Calculations on a two-dimensional structure of copper tin oxide CuSnO2 (both in-plane lattice constants changed by +2.4%) with r²SCAN yield a lowest optical phonon at the zone centre (negative if imaginary) of 150.0 cm⁻¹. Calculations on Mo2S3Se [P3m1] (+1% uniaxial strain along [11-20]) with PBE+D3(BJ) yield a lattice constant a of 3.182 Å, a lattice constant c of 12.21 Å, a density of 5.658 g/cm³, a mean distance to the nearest neighbour of 2.419 Å, a shortest distance from Mo to its first shell of neighbours of 2.394 Å and a longest distance from Mo to its first shell of neighbours of 2.523 Å. With GLLB-SC, we obtain for CdZrO2Br2 [P4mm] a computed smallest direct gap of 3.413 eV. Calculations on ordered Cd0.8Hg0.2S [I-4m2] with MACE-MPA-0 (machine-learned potential) yield a formation energy of -0.5 eV/atom. Calculations on cubic SrRuO3 [Pm-3m] (at 12 GPa) with PW91 (remark: not the ground state) yield a density of states within about 0.2 eV of the Fermi level of 0.536 states/eV per atom, a spin polarisation near the Fermi level of 4.77 % and a largest spin moment on one atom of 0.984 μB. As measured, SrRuO3 (Pnma) has an ordered moment of 1.4 μB (for Ru, at a low temperature, by neutron diffraction, on a powder). Calculations on a sheet of Sc2SeTe2 (-2.4% uniaxial strain in its plane, at right angles to a shortest lattice vector) with PBE yield a hole mass (harmonic mean over directions) of 0.179 m_e, an energy relative to the unstrained cell of 3.968 meV/atom and a uniaxial stress, positive in tension of -1.693 N/m. Calculations on the indium gallium aluminum phosphide InGa4AlP6 [R3] (+2% (0001) biaxial strain) with HSE06@PBE yield a computed band gap of 1.7 eV. With PBEsol, we obtain for CuAlC2O6 [R-3] (+1.5% (0001) biaxial strain) a lowest optical phonon at the zone centre (negative if imaginary) of 85.18 cm⁻¹. With PBE, we obtain for Sb3As [R-3m] a lattice constant a of 8.512 Å, a lattice constant c of 11.39 Å, a density of 6.139 g/cm³, a mean distance to the nearest neighbour of 2.765 Å, a shortest distance from As to its first shell of neighbours of 2.765 Å and a longest distance from As to its first shell of neighbours of 2.765 Å. With LAK, we obtain for the magnesium zinc sulfide MgZn2S3 [Imm2] a computed band gap of 3.6 eV. With r²SCAN, we obtain for Mg2GeSnO6 [Cc] (+1.5% biaxial strain in the (100) plane, other dimensions held) a hole mass (harmonic mean over directions) of 5.235 m_e, an energy relative to the unstrained cell of 2.899 meV/atom and a mean in-plane stress, positive in tension of 2.763 GPa. Calculations on the cadmium zinc sulfide CdZn2S3 [P3m1] (+1.6% (0001) biaxial strain) with Stillinger-Weber (force field) yield a volume of 22 Å³/atom.